First-principles data

| crystal | space group | case | functional | remark | total magnetic moment per atom [μB per atom] | experiment |
|---|---|---|---|---|---|---|
| Eu2Ir3Pt | R-3m | - | r2SCAN+SOC | - | 2.15 | - |
| Zn2VSe4 | I-4 | - | r²SCAN | - | 0.14 | - |
| TiMnCo4Sn2 | P4/mmm | 1 + 1 superlattice | PBEsol | - | 0.88 | - |
| MnSeTe | - | atomically thin sheet, bilayer, one layer rotated by 180°, Se directly above Se | r2SCAN+rVV10 | - | 1.02 | - |
| Fe3Co3Pt2 | P21/m | 2/2 superlattice | r²SCAN | - | 1.85 | - |
| TaTiCo6 | P4/nmm | 2 + 2 superlattice | PBEsol | doubtful | 0.48 | - |
| Mn2SSe2 | - | atomically thin sheet, two monolayers in the same orientation, selenium above selenium | r2SCAN+rVV10 | - | 1.60 | - |
| CrMnP2 | Pmn21 | - | HSE12 | - | 0.75 | - |
| Zr3Ti3CN2 | P31m | 1 + 1 superlattice | HISS | doubtful | 0.29 | - |
| Fe2Pd4CuAg | P4/mmm | 1/1 superlattice | v2-sregTM | - | 0.89 | - |
| Ti2AgAu | P2/m | 4 + 4 superlattice | HSE06 | - | 0.72 | - |
| CaIrO3 | Cmcm | - | PBEsol | - | 0.08 | saturation moment per atom 0.008 μB (polycrystal, 5 K, SQUID magnetometry) |
| WRh2Co | Ama2 | - | r²SCAN | - | 0.28 | - |
| Fe4MnCoPt2 | P-6m2 | 1 + 1 superlattice | r²SCAN | - | 2.28 | - |
| LaCmBr6 | P-6 | - | PBEsol | - | 0.88 | - |
| Co2Cu2NiAg | Amm2 | 1 + 1 superlattice | rMS-RPBEl | - | 0.71 | - |
| KGdS2 | R-3m | - | PBEsol+SOC | - | 1.74 | - |
| CrAu5 | Cmmm | - | PBEsol | - | 0.69 | - |
| L10 NiPt | P4/mmm | - | PBEsol+SOC | - | 0.43 | NiPt (disordered, Fm-3m): saturation moment per atom 0.25 μB (disordered, vibrating sample magnetometer) |
| GdYAl4 | F-43m | 1/1 superlattice | PBEsol | - | 1.27 | - |
| CoTeS | Pmn21 | - | r²SCAN | - | 0.33 | - |
| HfFeAg4 | F-43m | - | r²SCAN | - | 0.32 | - |
| MnFeB | P4/nbm | 2 + 2 superlattice | PBEsol | - | 0.52 | - |
| Zr2FeZn | P4/mmm | - | AM05 | - | 0.10 | - |